First-principles data

r2SCAN predicts that Sn$_{6}$S$_{5}$ (space group C2/m, No. 12) has an E$_{f}$ of -0.28 eV per atom.

r2SCAN predicts that a P substitutional on Si (site 5 of 5) in Sn$_{5}$Ge$_{2}$Si$_{5}$ (space group P3m1, No. 156) (1 out of 15) has a unit-cell parameter a of 4.207 angstrom, a c-axis length of 20.70 angstrom, an avg. dopant–NN distance (4 neighbors) of 2.557 angstrom and a ΔV/V (per-atom volumes) of 0.031 %.

WC predicts that a (11$\bar{2}$0) slab of CsBr (space group P6$_{3}$/mmc, No. 194) (film thickness 12.4 Å) has a calculated energy gap of 3.69 eV. Measurements on bulk CsBr (Pm-3m) find a band gap of 7.3 eV.

PBEsol predicts that SrNiGa3 (space group I4mm) has an E$_{f}$ of -0.46 eV per atom.

HSE06 gives BaMg$_{6}$Ag$_{2}$ (space group P4/mmm, No. 123) (remark: doubtful: it includes the strain energy of another functional's geometry) an E$_{f}$ of -0.12 eV per atom.

SevenNet-l3i5 (machine-learned potential) predicts that an In substitutional on Sn in CdSnS$_{2}$ (space group P4/mmm, No. 123) (1 out of 8) (remark: doubtful: it includes the strain energy of another functional's geometry) has a substitution energy of -0.12 eV.

HSE06 gives the (010) surface of Ba2AgCu (space group P21/m) (6.9 Å film) an E$_{vac}$ − E$_{F}$ of 2.45 eV.

r2SCAN gives a neutral Ba monovacancy (site 1 of 2) in Ba$_{3}$ZrRu$_{2}$O$_{9}$ (space group P6$_{3}$/mmc, No. 194) (30 atoms per supercell) an average displacement of first-nearest-neighbor atoms away from the defect site of 0.035 angstrom and a maximum atomic displacement in the host lattice of 0.176 angstrom.

r2SCAN predicts that Ir$_{2}$Co$_{2}$NiAl$_{5}$ (space group P2/m, No. 10) has an E$_{f}$ of -0.75 eV per atom.

HSE06 predicts that an In substitutional on Al in beta-Mn-type Mo$_{3}$Al$_{2}$C (1 out of 8) has a substitution energy of 1.14 eV.

r2SCAN+SOC predicts that Lu substituting for Hf in rock-salt HfN (space group Fm-3m) (1 in 27) has a density of states N(E) averaged over approximately E$_{F}$ ± 0.4 eV of 0.267 states/eV per atom.

PBEsol predicts that a thin (101)-oriented layer of Zr$_{3}$Fe$_{2}$Au (thickness ≈ 9 Å, indices referred to the ordered cell, Mn substituted for the outermost Fe) has an avg. NN distance r$_{NN}$ of 2.699 angstrom, a vertical distance between the top and bottom atoms of 8.128 angstrom and a minimum distance d$_{min}$ from a substitution site to any atom in the rest of the slab of 2.700 angstrom.

HSE06 predicts that a (100) slab of Pt$_{2}$Cu$_{5}$Ge (space group Pbam, No. 55) (film thickness 10.5 Å) has a calculated energy gap of 0.00 eV.

vdW-DF-cx predicts that MoMnFeAl (space group P4mm) has a density of states N(E) averaged over approximately E$_{F}$ ± 0.4 eV of 0.625 states/eV per atom.

PBEsol gives V$_{3}$C$_{2}$ (space group R$\bar{3}$c, No. 167) a softest optical mode frequency at q = 0 (negative if unstable) of 176.8 cm^-1.

BLYP predicts that TaMoAs$_{2}$ (space group P$\bar{3}$m1, No. 164) has a density of states N(E) averaged over approximately E$_{F}$ ± 0.4 eV of 0.471 states/eV per atom.

PET-OMat-S (machine-learned potential) predicts that Cu$_{2}$HgSiSeTe$_{3}$ (space group Cm, No. 8) (remark: without LO-TO splitting) has a maximum zone-center phonon frequency (no LO-TO splitting) of 352 cm^-1.

r2SCAN+D3(BJ)-ATM predicts that LuGaB$_{2}$O$_{5}$N (space group P1, No. 1) (intermediate defect pair) has a total spin magnetic moment of the cell of 2 Bohr magnetons and a maximum atom-resolved spin moment of 0.513 Bohr magnetons.

HSE06 predicts that Ba substituting for Y in orthorhombic LaYO3 (space group Pnma) (25% Ba) has a unit-cell parameter a of 6.139 angstrom, a lattice constant b of 8.783 angstrom, a c-axis length of 6.004 angstrom, an avg. dopant–NN distance (6 neighbors) of 2.627 angstrom and a ΔV/V (per-atom volumes) of 6.530 %.

r2SCAN gives the neutral Ga self-interstitial in In$_{3}$Ga$_{2}$Al$_{2}$As$_{7}$ (space group P1, No. 1) (28 atoms per supercell) a maximum atomic displacement in the host lattice of 0.132 angstrom.

PET-OMat-S (machine-learned potential) predicts that Mg$_{3}$Y$_{3}$PtSi$_{2}$ (space group P$\bar{6}$2m, No. 189) has a VRH shear modulus G of 52.59 GPa, an E$_{VRH}$ of 128.7 GPa, an elastic modulus C$_{11}$ of 141.0 GPa, an elastic modulus C$_{12}$ of 34.98 GPa, an elastic modulus C$_{13}$ of 54.12 GPa and an elastic modulus C$_{33}$ of 128.9 GPa.

HSE06 gives the (110) surface of Mn2NiAl3 (space group P4/mmm) (3.9 Å film) (remark: doubtful: it includes the strain energy of another functional's geometry) a surface energy of 1.32 J/m^2.

mBEEF gives a (010) slab of MnCo$_{2}$ (space group Cmcm, No. 63) (film thickness 12.7 Å) (remark: doubtful) an E$_{vac}$ − E$_{F}$ of 4.55 eV.

DD-r2SCANH gives neutral H in an interstitial position in SrCa$_{2}$CuF$_{8}$ (space group P$\bar{1}$, No. 2) (36 atoms per supercell) (remark: doubtful: the cell's symmetry or starting geometry may have kept it from a lower structure) a calculated occupied-unoccupied gap of 1.293 eV.